Calculated properties

r2SCAN+rVV10 gives CsAuTe (Pmma) a bulk modulus B of 17 GPa.
r²SCAN predicts that PtRhF6 (P-1) has a bulk modulus B of 56 GPa.
r2SCAN+rVV10 predicts that Cs2RbInCl6 (Fm-3m) has a bulk modulus B of 21 GPa.
r²SCAN gives KBC7 (P-6m2) (no spin) a bulk modulus B of 106 GPa.
r²SCAN predicts that Ti(HF2)F2 (C2/m) has a bulk modulus B of 33 GPa.
GGA-PBE predicts that Cr5B3 (I4/mcm) has a bulk modulus B of 292 GPa.
r2SCAN+rVV10 gives Na2Mn3O7 (P-1) a bulk modulus B of 95 GPa.
r2SCAN+U predicts that CoV2O4 (I41/amd) has a bulk modulus B of 187 GPa. Measurements on CoV2O4 (Fd-3m) find a bulk modulus of 178 GPa (powder, 295 K, synchrotron XRD in a diamond anvil cell).